[DFT-PBEsol] Ni2CuSn in Fm-3m, -1% equibiaxial strain in (111): volume = 12.6 Å³ per atom [observed: unstrained Ni2CuSn (Fm-3m): volume 13.05 Å³/atom (diffraction)]
[PET-OMat-S (machine-learned potential)] NaYIn2I6 in R3: shear modulus (Hill average) = 4.39 GPa, Young's modulus (Hill average) = 11.67 GPa, elastic constant C11 = 18.66 GPa, elastic constant C12 = 10.40 GPa, elastic constant C13 = 8.23 GPa, elastic constant C33 = 13.41 GPa